{"formula": "Nb₆RhSb", "sg": "No. 200", "xc": "DFT-PBE", "magnetic moment [μB/atom]": 0.00}
{"formula": "Pb3Tc4O12", "sg": "P4/mmm", "xc": "DFT-r2SCAN", "mass per unit volume [g/cm³]": 8.26, "atomization energy per atom [eV per atom]": 5.05, "density of states at the Fermi level [per eV per atom]": 0.31}
{"formula": "WFe₂", "sg": "No. 194", "xc": "DFT-r2SCAN", "mass per unit volume [g/cm³]": 12.68, "decomposition energy (negative if stable) [meV/atom]": 133, "atomization energy per atom [eV per atom]": 5.63, "density of states at the Fermi level [per eV per atom]": 0.67}
{"formula": "LaTe", "sg": "No. 194", "xc": "DFT-r2SCAN", "bulk modulus B [GPa]": 55, "measured": "LaTe (Fm-3m): bulk modulus 60.6 GPa"}
{"formula": "IrOsO4", "sg": "Cmmm", "xc": "DFT-r2SCAN", "cell volume per atom [Å^3/atom]": 10.6}
{"formula": "MgMnPN₃", "sg": "No. 9", "xc": "r²SCAN+rVV10", "ΔE_f [eV per atom]": -0.94}
{"formula": "CsBa2InPa2O9", "sg": "Amm2", "xc": "DFT-r2SCAN", "computed band-gap energy [eV]": 3.36}
{"formula": "CuBe₃", "sg": "No. 156", "xc": "DFT-PBE", "bulk modulus B [GPa]": 132}
{"formula": "Cs₃GdCl₆", "sg": "No. 163", "xc": "DFT-PBE", "ΔE_f [eV per atom]": -2.21}
{"formula": "KEuGe₂O₆", "sg": "No. 123", "xc": "DFT-r2SCAN", "cell volume per atom [Å^3/atom]": 10.8, "measured": "KEuGe2O6 (C2/c): volume 14.78 Å³/atom (293 K, diffraction)"}
{"formula": "Ba₂Sc₂O₅", "sg": "No. 55", "xc": "DFT-r2SCAN", "magnetic moment [μB/atom]": 0.00}
{"formula": "CrMnAs", "sg": "No. 166", "xc": "r²SCANh", "r2SCANh band gap [eV]": 0.98, "ΔE_g (smallest vertical gap minus band gap, r²SCANh) [eV]": 0.16}
{"formula": "BiHfO₃Br", "sg": "No. 129", "xc": "r²SCANh", "computed band-gap energy [eV]": 3.79}
{"formula": "NiMnSe₂", "sg": "No. 51", "xc": "r²SCAN+rVV10", "magnetic moment [μB/atom]": 0.00}
{"formula": "CuGaBr₄", "sg": "No. 112", "xc": "HSE06+D3", "cell volume per atom [Å^3/atom]": 27.7}
{"formula": "MnFeBeB", "sg": "No. 26", "case": "double counting: fixed, kelvin: 600", "xc": "PBEsol+DMFT at 600 K with a fixed double counting, paramagnetic", "E_g (DMFT, paramagnetic) [eV]": 0.0, "largest long-lived local moment along one axis in paramagnetic DMFT [μB]": 1.8, "largest DMFT instantaneous on-site magnetic moment (z component) [μB]": 2.50}
{"formula": "KFeO₂", "sg": "No. 122", "xc": "r²SCAN+rVV10", "highest magnetic moment on any atom [μB]": 3.49, "volume magnetization μ_0M [T]": 0.00, "ferromagnetic stabilization energy relative to the lowest competing magnetic order [meV per magnetic atom]": -443, "measured": "KFeO2 (Pbca): ordered moment 3.91 μB (for Fe)"}
{"formula": "ThPaSb", "sg": "No. 129", "xc": "DFT-PBE", "cell volume per atom [Å^3/atom]": 28.6}
{"formula": "UCo₃B₂", "sg": "No. 191", "xc": "PBE with spin-orbit coupling, self-consistent", "magnetic anisotropy constant K (PBE, self-consistent) [MJ/m³]": -1.05, "magnetic anisotropy energy (MAE) per magnetic atom from self-consistent PBE calculations [meV]": -0.418}
{"formula": "CsGeF₃", "sg": "No. 160", "xc": "DFT-r2SCAN", "ΔE_f [eV per atom]": -2.62}
{"formula": "Na3Mg2Cd4P5", "sg": "P3m1", "xc": "DFT-r2SCAN", "magnetic moment [μB/atom]": 0.00}
{"formula": "TlCuThSe₃", "sg": "No. 63", "xc": "HSE06 with spin-orbit coupling", "ΔE_g (smallest vertical gap minus band gap, HSE06 with SOC) [eV]": 0.10, "SOC-induced band gap narrowing (HSE06) [eV]": 0.05}
{"formula": "MnF₂", "sg": "No. 205", "xc": "DFT-PBE", "mass per unit volume [g/cm³]": 4.18, "atomization energy per atom [eV per atom]": 4.38, "measured": "MnF2 (P42/mnm): density 3.98 g/cm³ (single crystal), cohesive energy 294.8 kcal/mol"}
{"formula": "AlSCl", "sg": "R3m", "xc": "r²SCAN+rVV10", "cell volume per atom [Å^3/atom]": 20.4}